First-principles data

crystal, space group, case, functional, remark, result, experiment
CdMnSeTe, "P3m1, #156", -, MACE-MPA-0 (machine-learned potential), -, mean atomic volume 31.6 Å³/atom, -
CrPd3, "R-3m, #166", -, PET-OMat-S (machine-learned potential), not the ground state, mean atomic volume 14.6 Å³/atom, -
HfZrGe2O8, I-4, -, HSE06@PBE, -, theoretical smallest direct gap 5.925 eV, -
WSeS, P-6m2, -1.5% uniaxial strain along [11-20], PBE+D3(BJ), doubtful, average electron effective mass 0.54 mₑ, -
ordered InSb0.75P0.25, "P-43m, #215", -, r2SCAN meta-GGA, -, mean atomic volume 32.6 Å³/atom, -
LuAgSe2, "P2_12_12_1, #19", -, r2SCAN meta-GGA, -, mean atomic volume 24.0 Å³/atom, -
L10 NiPd, -, "P4/mmm ordered phase, 67% dissimilar pairs", DFT (PBEsol), -, electronic density of states near the Fermi level (within about 0.4 eV) 1.517 states/eV per atom; near-E_F spin polarization -55.16 %; largest atomic spin magnetic moment 0.734 Bohr magnetons; configurational energy relative to the ordered P4/mmm structure containing 22% unlike pairs 4.589 meV/atom, -
Sn4S7Te, P3m1, +3% biaxial strain in the (0001) plane, r2SCAN+D3(BJ), -, electronic density of states near the Fermi level (within about 0.4 eV) 0.113 states/eV per atom; strain energy 18.25 meV/atom; average in-plane stress (tensile positive) 3.908 GPa, -
Cd2ZnS3, "I-4m2, #119", -, AM05, -, mean atomic volume 23.4 Å³/atom, -
cubic PbTiO3, Pm-3m, started as Pmmm, r2SCAN meta-GGA, -, energy difference ΔE with respect to the P4mm phase 21.85 meV/atom, -
YScAl2N4, R-3m, -, DFT (PBEsol), -, average electron effective mass 0.33 mₑ, -
WZrSSe3, "P3m1, #156", in the unit cell of WMoSSe3, PBE+D3(BJ), -, average nearest-neighbor distance 2.544 Å; average Zr-site bond length (6 nearest neighbors) 2.634 Å, -
delta′-NbN, "P6_3/mmc, #194", atoms initially in the NiAs-type arrangement, DFT (PBEsol), -, electronic density of states near the Fermi level (within about 0.2 eV) 0.306 states/eV per atom; average v_F 4.533 10⁵ m/s; VRH shear modulus G 195.1 GPa; modulus of elasticity (Hill average) 489.2 GPa; elastic stiffness constant C11 497.5 GPa; elastic stiffness constant C12 271.8 GPa, "NbN (hexagonal epsilon-NbN, P63/mmc): shear modulus 200.5 GPa (ceramic, 300 K, ultrasonic interferometry); NbN (ε, hexagonal, P63/mmc): Young's modulus 483.4 GPa"
AgCl, "P6_3mc, #186", -, PBE+D3(BJ), -, mean atomic volume 26.9 Å³/atom, AgCl (Fm-3m): volume 21.33 Å³/atom (diffraction)
CsCl-type RhMg, Pm-3m, -, DFT (PBE), doubtful, electronic density of states near the Fermi level (within about 0.2 eV) 0.635 states/eV per atom, -
zinc-blende CdSe, -, -, MS2, -, mean atomic volume 28.5 Å³/atom, CdSe (P63mc): volume 28.05 Å³/atom (diffraction)
zinc-blende AlSb, -, -, rSCAN, -, VRH Poisson's ratio 0.254; empirical Vickers hardness estimate 4.966 GPa; polycrystalline longitudinal elastic wave velocity v_l 4.866 km/s; transverse wave speed c_T in a polycrystalline solid 2.796 km/s; Θ_D (elastic) 299.7 K, "Poisson's ratio 0.268 (isotropic average of measured elastic constants), Knoop hardness 4 GPa, longitudinal speed of sound 4.85 km/s (298 K), transverse speed of sound 2.84 km/s, Debye temperature 292 K (zincblende, 300 K)"
ordered In0.5Al0.5P, "P-4m2, #115", (001) plane strained biaxially by -0.5%, DFT (PBEsol), -, min. optical phonon freq. at Γ (imag. as negative) 96.00 cm-1; ε_∞ (isotropic average) 9.521, -
TiNbN2, "C2/m, #12", -, DFT (PBE), -, electronic density of states near the Fermi level (within about 0.4 eV) 0.427 states/eV per atom, -
PtAgIr3, R3m, -, DFT-LDA, -, mean atomic volume 14.5 Å³/atom, -
ordered Al0.75In0.25N, "I4/mmm, #139", +2.4% axial strain along [001] at fixed cross-section, r2SCAN meta-GGA, -, theoretical smallest direct gap 3.965 eV, -
Nb3W4Mo, "Cmm2, #35", -, PET-OMat-S (machine-learned potential), -, bulk modulus B_0 232 GPa, -
PdIn2Si2, "P-3m1, #164", -, PET-OMAD-S (machine-learned potential), -, min. optical phonon freq. at Γ (imag. as negative) 44.58 cm-1, -
Pb2FeNbO6, "P4/mmm, #123", -, DFT (PBE), -, electronic density of states near the Fermi level (within about 0.2 eV) 0.268 states/eV per atom; near-E_F spin polarization -48.62 %; largest atomic spin magnetic moment 3.479 Bohr magnetons, "PbFe0.5Nb0.5O3 (alloy, rhombohedral perovskite, R3): ordered moment 2.55 μB (polycrystal, for Fe, 4.2 K, neutron diffraction)"